DFT results

According to HSE, InAl3Sb4 in I-42m has a calculated direct gap Eg,dir of 1.673 eV.
According to evGW0@r2SCAN, MgIn2SnAs4 in I-42m has a calculated direct gap Eg,dir of 0.929 eV.
According to HSE, monoclinic NaO in C2/m has a calculated direct gap Eg,dir of 4.125 eV.
According to HISS, monoclinic Na2Ga2OSe3 in C2 has a calculated direct gap Eg,dir of 3.569 eV.
According to GGA-PBEsol, monoclinic ordered CuAlSe0.5S0.5Te in C2 (+3% uniaxial strain along [010]) has a calculated direct gap Eg,dir of 0.667 eV.
According to HSE, BeMg3SeTeS2 in Cm has a calculated direct gap Eg,dir of 3.427 eV.
According to QSGW, orthorhombic ordered KLi2P0.5Sb0.5 in Pmm2 has a calculated direct gap Eg,dir of 2.135 eV.
At the HSE level, rhombohedral AlB3As4 in R3m shows a calculated direct gap Eg,dir of 1.599 eV.
According to GGA-PBEsol, trigonal ScGaAlN3 in P3m1 has a calculated direct gap Eg,dir of 1.955 eV.
According to DD-RSH-CAM, SeICl in P1 has a calculated direct gap Eg,dir of 2.438 eV.
At the HSE level, RbMgH2F in P4/mmm shows a calculated direct gap Eg,dir of 5.052 eV.
According to GLLB-SC, HfO2 in P42/nmc (-3% biaxial strain in the (110) plane) has a calculated direct gap Eg,dir of 7.612 eV. Measurements on unstrained HfO2 (phase not stated) find a smallest direct gap of 5.9 eV.
According to HSE, tetragonal Cs2PoI6 in I4/m (+4.5% biaxial strain in the (001) plane) has a calculated direct gap Eg,dir of 2.308 eV.
At the DD-RSH-CAM level, Rb4OBrI in I4mm (on the lattice of K4OBrI) shows a calculated direct gap Eg,dir of 3.877 eV.
According to non-SCC DFTB (tight binding), cubic BN (-1.2% uniaxial strain along [001]) has a calculated direct gap Eg,dir of 8.791 eV. Experimentally, BN (hexagonal (layered), P63/mmc) has a smallest direct gap of 6.42 eV (film, 300 K, photocurrent excitation spectroscopy).
At the HSE level, monoclinic InB3N4 in Pm shows a calculated direct gap Eg,dir of 1.438 eV, a reciprocal of the direction-averaged inverse hole effective mass of 0.651 m_0, a G_VRH of 121.8 GPa, a VRH Young's modulus of 311.3 GPa, a Poisson's ratio (Voigt–Reuss–Hill average) of 0.278 and a longitudinal wave velocity of the polycrystalline aggregate of 8.983 km s⁻¹.